1. MnRuRhGe [F4̄3m, no. 216]: vdW-DF2 magnetic moment 1.01 μB per atom
2. Ag₂SnH₆ [P3̄m1, no. 164]: HSE (remark: doubtful: it relaxed to a cell whose proportions differ from the given one's by over 8%) calculated band gap 0.00 eV
3. MgInAlTe₄ [I4̄, no. 82]: PET-MAD-S 1.6 (machine-learned potential) formation energy -0.69 eV per atom
4. ZrMoN [P4/nmm, no. 129]: HSE lowest optical phonon at the zone centre (negative if imaginary) 141.6 cm⁻¹
5. ordered BeSe₀.₄Te₀.₆ [I4̄m2, no. 119]: MS2 electron effective mass 0.41 electron masses
6. In₆As₅N [P31m, no. 157]: HSE calculated band gap 0.00 eV
7. InGa2Al3As4Sb2 [Cm]: SOGGA volume 25.4 Å³ per atom
8. AlB2-type NbB2 [P6/mmm]: MACE-MPA-0 (machine-learned potential) lowest optical phonon at the zone centre (negative if imaginary) 354.4 cm⁻¹
9. KSeO2F [P21/m]: GGA-PBEsol (remark: without LO-TO splitting) highest zone-center phonon 880 cm⁻¹
10. Li₂BaCaAs₂ [P3̄m1, no. 164]: GGA-PBEsol bulk modulus 43 GPa
11. Ca₄LaYN₄ [P2/m, no. 10]: r²SCAN formation energy -1.21 eV per atom
12. K₂CaZn₂Te₄ [C2/m, no. 12], at the lattice parameters of K₂CaCd₂Te₄: r²SCAN (remark: without LO-TO splitting) highest zone-center phonon 204 cm⁻¹
13. ZnYSn₂ [P4/mmm, no. 123]: GGA-PBEsol bulk modulus 68 GPa
14. Ti2S [P63/mmc]: GGA-PBEsol volume 15.5 Å³ per atom; vs experiment: Ti2S (Pnnm): volume = 14.72 Å³/atom (diffraction)
15. SrRhGa [P4/nmm, no. 129]: HISS density of states within about 0.2 eV of the Fermi level 0.133 states/eV per atom, shear modulus (Hill average) 31.28 GPa, Young's modulus (Hill average) 74.06 GPa, elastic constant C11 126.8 GPa, elastic constant C12 34.85 GPa, elastic constant C13 18.49 GPa
16. LiNbRhGa [F-43m]: PBEsol on HSE06 bands+SOC electron mobility at 300 K (mean over directions) 508.0 cm²/(V s), hole mobility at 300 K (mean over directions) 643.4 cm²/(V s)
17. Ti₂W₂C₃ [C2/m, no. 12]: PBEsol+DMFT largest lasting moment of a d shell in the paramagnet 0.000 μB, largest instantaneous moment of a d shell 1.527 μB, mass enhancement of the quasiparticles 1.028
18. NaCa₂TaO₅ [Immm, no. 71]: CAM-B3LYP bulk modulus 122 GPa
19. alpha-AgGaO2 [R-3m], +3% shear strain between [11-20] and [0001]: PBEsol+D3(BJ) calculated band gap 0.71 eV; vs experiment: unstrained AgGaO2 (R-3m): optical gap = 2.38 eV (optical onset)
20. Cs₂GaCl₅ [I4mm, no. 107]: PET-OMAD-S (machine-learned potential) bulk modulus 11 GPa
21. Ga₇P₃AsSb₃ [R3m, no. 160], at the lattice parameters of In₇P₃AsSb₃: HSE calculated band gap 0.00 eV
22. Ga₂AlTe₃ [C2/m, no. 12], [010] axis strained uniaxially by -1.2%: rVV10 volume 31.5 Å³ per atom
23. AgLaO2 [P63/mmc]: r2SCAN+D4 formation energy -2.23 eV per atom
24. MgHgGe₂As₄ [I4̄, no. 82], [001] axis strained uniaxially by -1.2%: r²SCAN lattice constant a 5.988 Å, lattice constant c 11.10 Å, density 5.588 g/cm³, mean distance to the nearest neighbour 2.487 Å, shortest distance from As to its first shell of neighbours 2.439 Å, longest distance from As to its first shell of neighbours 2.655 Å
25. PtPbPO₆ [P312, no. 149], at the lattice parameters of PtPbAsO₆: r²SCAN lowest optical phonon at the zone centre (negative if imaginary) 87.96 cm⁻¹
26. CaMg2Pt2 [I4/mmm]: GGA-PBEsol phonon-limited resistivity at 300 K 8.4 μΩ cm
27. Au₃Ge [Pm3̄m, no. 221]: WC density of states within about 0.2 eV of the Fermi level 0.297 states/eV per atom
28. NbMnFe [Imma, no. 74]: rMS-RPBEl calculated band gap 0.00 eV
29. Cd₂Zn₂S₃Te [P3m1, no. 156]: HSE calculated smallest direct gap 0.403 eV
30. MgMnPt₂ [Pmmm, no. 47], P = 4.5 GPa: r²SCAN volume 14.8 Å³ per atom
31. KGaH₂ [Cmcm, no. 63]: MACE-MPA-0 (machine-learned potential) shear modulus (Hill average) 11.45 GPa, Young's modulus (Hill average) 28.50 GPa, Poisson's ratio (Hill average) 0.245, longitudinal speed of sound in a polycrystal 3.709 km/s, transverse speed of sound in a polycrystal 2.156 km/s, elastic Debye temperature 268.4 K
32. Ni₂AgZn [Fm3̄m, no. 225], P = 16 GPa: HSE density of states within about 0.2 eV of the Fermi level 0.154 states/eV per atom